Calculated properties

## KYbSiS4 in P21
vdW-DF-cx results
cell volume per atom: 24 A^3/atom
expt.: volume = 24.10 Å³/atom (298 K, diffraction)

## CsCl-type ScAl
SCAN results
cell volume per atom: 19 A^3/atom

## YbFe₂O₄ in R3̄m
B3LYP results
cell volume per atom: 13 A^3/atom
expt.: volume = 12.33 Å³/atom (diffraction)

## LaPO4 in P21/c
LAK results
cell volume per atom: 13 A^3/atom
expt.: volume = 12.79 Å³/atom (diffraction)

## HfAu₂ in I4/mmm
SCAN results
cell volume per atom: 18 A^3/atom

## monoclinic NiP2 in C2/c
PBEsol results
cell volume per atom: 14 A^3/atom
expt.: volume = 14.59 Å³/atom (diffraction)

## marcasite-type RuSb2 in Pnnm
r2SCAN results
cell volume per atom: 22 A^3/atom
expt.: volume = 21.05 Å³/atom (diffraction)

## hcp erbium metal
RPBE results
cell volume per atom: 32 A^3/atom
expt.: volume = 30.50 Å³/atom (43 K, diffraction)